Calculations on Au incorporated on the Pt sublattice in Pt2Si [I4/mmm] (1 in 16) with MACE-MPA-0 (machine-learned potential) (remark: doubtful: it relaxed to a cell whose proportions differ from the given one's by over 8%) yield an energy of substitution of 1.4 eV.
With HSE06, we obtain for a freestanding sheet of graphite (C) [P6_3/mmc] (2 layers) (remark: doubtful) a vacuum work function of 4.3 eV. Experiment gives C (graphene, P63/mmc) a work function of 4.5 eV (monolayer, UPS).
With PBE+rVV10L, we obtain for a freestanding sheet of SnPtSe4 [C2/m] (2 layers) a VBM depth below vacuum of 5.4 eV.
With PBE, we obtain for the (110) Mn2AuAl surface [Pmmm] (4.5 Å film) an average DOS within approximately ±0.2 eV of the Fermi level of 0.917 states/eV per atom, a spin polarization near the Fermi level of -51.41 % and a highest spin moment of any atom of 3.445 μB.
Calculations on PtRuPd2Ni2Si3 [Amm2] with MACE-MPA-0 (machine-learned potential) yield a Voigt–Reuss–Hill shear modulus of 66.22 GPa, a Young's modulus (Voigt–Reuss–Hill average) of 177.1 GPa, a highest zone-center phonon frequency of the computed cell of 361.4 cm⁻¹, an energy of mixing ΔE_mix (reference states: PtPd3Ni2Si3 and PtRu3Ni2Si3, both in space group Amm2) of 8.956 meV/atom, a Poisson's ratio (Voigt–Reuss–Hill average) of 0.337 and an aggregate compressional wave velocity V_P of 5.205 km/s.
Calculations on the (001) MoCrSi2 surface [P2_1] (14.1 Å film) with PBEsol (remark: doubtful) yield an average DOS within approximately ±0.2 eV of the Fermi level of 0.844 states/eV per atom.
Calculations on the (11-20) surface of NiMoP2 [P63/mmc] (6.6 Å film) with r2SCAN yield an average DOS within approximately ±0.2 eV of the Fermi level of 0.498 states/eV per atom.
Calculations on the (010) surface of W3Mo [P21/m] (6.7 Å film) with PBEsol yield an E_surf of 3.5 J m-2.
Calculations on Al incorporated on the Ge sublattice in ordered Ge0.5Sn0.5O2 [Cmmm] (1 in 4) with PET-OMat-S (machine-learned potential) yield an energy of substitution of -1.8 eV.
Calculations on a neutral P-on-Ga antisite (next to 1 As and 3 P) in In2Ga3P2As3 [Cm] (30-atom cell, from the pure elements) with PBE+D3 (remark: doubtful: it includes the strain energy of another functional's geometry) yield a ΔE_f of 2.2 eV.
With r2SCAN, we obtain for rutile MgF2 [P42/mnm] a calculated direct band gap of 7.928 eV. Experimentally, MgF2 (P42/mnm) has an optical gap of 11.8 eV (single crystal).
Calculations on a neutral N vacancy in rock-salt HfN (32-atom cell) with PBE yield an average DOS within approximately ±0.4 eV of the Fermi level of 0.323 states/eV per atom.
Calculations on the (11-20) ordered Cd0.5Hg0.5S0.5Te0.5 surface [R3m] (8.9 Å film) with PBE yield an average nearest-neighbor distance ⟨d_NN⟩ of 2.583 Å, a film thickness measured between the outermost atomic centers of 7.602 Å and a smallest interatomic separation of 2.492 Å.
With PBEsol, we obtain for a freestanding sheet of In2SbBi a vacuum work function of 4.6 eV.
With r2SCAN+D3(BJ), we obtain for a freestanding sheet of Sn2AsPCl2 [Pm] (2 layers) an average nearest-neighbor distance ⟨d_NN⟩ of 2.403 Å, a distance between the outermost atomic planes of 10.07 Å and an average spacing between adjacent layers of 6.538 Å.
Calculations on a neutral N interstitial in Ag [Fm-3m] (27-atom cell) with PBE yield a largest displacement magnitude among host-lattice atoms of 0.126 Å.